ordered Zn₀.₂₅Hg₀.₇₅Te (P-43m) by DFT (PBEsol) => cell volume per atom 33 Å^3/atom
IrCu₂ (Immm) by MACE-MPA-0 (machine-learned potential) => cell volume per atom 13 Å^3/atom
ordered Cd₀.₆Hg₀.₄Se₀.₄Te₀.₆ (R3m) by MACE-MPA-0+D3(BJ) (machine-learned potential) => cell volume per atom 33 Å^3/atom
CaZr₂TeO₈ (Cmmm), under biaxial strain of +1.5% in the (001) plane by r2SCAN+rVV10 => cell volume per atom 13 Å^3/atom
Na₂LiAu₃C₆ (R32) by DFT-LDA => cell volume per atom 17 Å^3/atom
omega-niobium metal (P6/mmm), +3% [1-100] uniaxial strain by PET-OMAD-S (machine-learned potential) => cell volume per atom 18 Å^3/atom; vs measured: unstrained Nb (Im-3m): volume 18.07 Å³/atom (diffraction)
L12 Pt3Pb (Pm-3m) by rVV10 => cell volume per atom 18 Å^3/atom; vs measured: volume 16.71 Å³/atom (diffraction)
CaScCu₂Pb₂ (P-3m1) by r2SCAN+rVV10 => cell volume per atom 22 Å^3/atom
Sc₃YAl₈ (P3m1) by DFT (PBEsol) => cell volume per atom 18 Å^3/atom
ordered Al₀.₄In₀.₆P₀.₈Sb₀.₂ (R3m) by vdW-DF-cx => cell volume per atom 25 Å^3/atom
ordered PtS₀.₅Se₀.₅ (P-4m2), -2% [110] uniaxial strain by SG4 => cell volume per atom 20 Å^3/atom
InBSb₂ (P-4m2), -1% [100] uniaxial strain by DFT (PBEsol) => cell volume per atom 25 Å^3/atom
Ge₃C (P3m1) by r2SCAN meta-GGA => cell volume per atom 17 Å^3/atom
Sr₈RuIr₃ (Pm-3m), +2% [111] uniaxial strain by TM => cell volume per atom 31 Å^3/atom
B-tantalum(V) oxide, under biaxial strain of -0.5% in the (001) plane by r2SCAN meta-GGA => cell volume per atom 12 Å^3/atom; vs measured: unstrained Ta2O5 (Pmmm): volume 12.73 Å³/atom (diffraction)
PbZn₃Te₄ (P-43m) by BLYP => cell volume per atom 37 Å^3/atom